First-principles data

LDA run on silver(I) selenide in Pn-3m, at a pressure of 0.5 GPa finished: mean atomic volume = 27.8 Å³/atom; vs experiment: Ag2Se (P212121) at ambient pressure: volume = 19.86 Å³/atom (290 K, diffraction)
SevenNet-l3i5 (machine-learned potential) run on cobalt tungsten phosphide (CoWP) in Pnma, (001) in-plane biaxial strain of +1% finished: mean atomic volume = 12.4 Å³/atom
PBE run on matlockite (PbFCl) in P4/nmm finished: mean atomic volume = 20.8 Å³/atom; vs experiment: volume = 20.32 Å³/atom (diffraction)
CHGNet 0.3.0 (machine-learned potential) run on niobium tungsten titanium oxide (NbWTi2O8) in Immm finished: mean atomic volume = 11.6 Å³/atom